Formula	Space group	observed	Method	Remark	Cell volume per atom [A^3/atom]
Ge2Pt	No. 14	Ge2Pt (Pnnm): volume 17.39 Å³/atom (diffraction)	r2SCAN meta-GGA	-	18.4
Fe2MnPt	No. 139	-	MACE-MPA-0 (machine-learned potential)	not the ground state; doubtful: it relaxed to a cell whose proportions differ from the given one's by over 8%	13.0
NbSe4Ta4	No. 87	-	DFT (PBEsol)	-	18.1
CoMn2	No. 141	-	r2SCAN meta-GGA	not the ground state; doubtful: it relaxed to a cell whose proportions differ from the given one's by over 8%	13.7